{"compound": "Sn3Pb3Cd2S8", "space_group": "Pmm2, No. 25", "system": "uniaxial [100] strain of +0.5%", "method": "r2SCAN meta-GGA", "cell volume per atom [Å³/atom]": 24}
{"compound": "Au2PtLa", "space_group": "C2/c, No. 15", "system": "uniaxial [100] strain of +2.4%", "method": "r2SCAN meta-GGA", "cell volume per atom [Å³/atom]": 22}
{"compound": "bixbyite In2O3", "space_group": "Ia-3, No. 206", "method": "r2SCAN meta-GGA", "cell volume per atom [Å³/atom]": 13, "experiment": "volume 12.94 Å³/atom (diffraction)"}
{"compound": "Mg2Pb3GeSn2Te8", "space_group": "C2/m, No. 12", "method": "PET-MAD-S 1.6 (machine-learned potential)", "cell volume per atom [Å³/atom]": 31}